Calculated properties

rock-salt rubidium fluoride
functional: GW (G0W0 from LDA)
calculated bandgap: 9.14 eV
experiment: band gap = 10.3 eV

TiSiGe (Pnma), on the lattice of TiNiGe
functional: DFT (r2SCAN)
calculated bandgap: 0.00 eV

orthorhombic zirconium orthogermanate (ZrGeO4) (Cmmm, no. 65)
functional: GW (G0W0 from PBE)
calculated bandgap: 2.76 eV

tetragonal Ni2SiAl (P4/mmm, no. 123)
functional: PW91
calculated bandgap: 0.00 eV

orthorhombic In2SbCl (Pmn21, no. 31)
functional: PBE+D3(BJ)
calculated bandgap: 0.26 eV

ScGaAlN3 (Imm2), +2% biaxial strain in the (001) plane
functional: DFT (LDA)
calculated bandgap: 1.74 eV

orthorhombic BaPbHf2O6 (Pmm2, no. 25), under uniaxial strain of +2.4% in the [001] direction
functional: DFT-PBEsol
calculated bandgap: 3.60 eV

orthorhombic ditantalum pentoxide (Ta2O5) (Pmmn, no. 59)
functional: HSE06@PBE
calculated bandgap: 4.09 eV
experiment: Ta2O5 (phase not stated): band gap = 4.0 eV (approximate)

tetragonal ordered Ge0.5Si0.5O2 (I-4, no. 82), lattice parameters set to SnSiO4 values
functional: GLLB-SC
calculated bandgap: 7.69 eV

orthorhombic MnCoPd3Pt3 (Pmm2, no. 25), [010]–[100] shear strain: +6.75%
functional: DFT-PBE
calculated bandgap: 0.00 eV

LiCl (P63mc)
functional: GW (G0W0 from LDA)
calculated bandgap: 8.88 eV
experiment: LiCl (rock salt, Fm-3m): band gap = 9.4 eV (mostly low-temperature values)

hexagonal MgZn2O3 (P63mc, no. 186)
functional: PBE+D3
calculated bandgap: 1.43 eV
experiment: MgZn2O3 (alloy, P63mc): band gap = 3.99 eV (film, optical transmission)

tetragonal Ruddlesden-Popper Sr3Hf2O7 (I4/mmm, no. 139)
functional: hybrid DFT (HSE06)
calculated bandgap: 5.17 eV

HfZrS2Se2, freestanding sheet, in-plane strain: +3%, biaxial
functional: GLLB-SC
calculated bandgap: 2.10 eV

hexagonal lanthanum monoarsenide (LaAs) (P63/mmc, no. 194), B4-type starting model
functional: DFT-PBEsol
remark: doubtful: the gap is so narrow that the bands may be crossed or inverted
calculated bandgap: 0.02 eV

rhombohedral ordered In0.5Ga0.5P (R3m, no. 160)
functional: r2SCAN+D4
calculated bandgap: 1.02 eV
experiment: In0.5Ga0.5P (phase not stated): band gap = 1.86 eV (lattice-matched to GaAs; varies with ordering)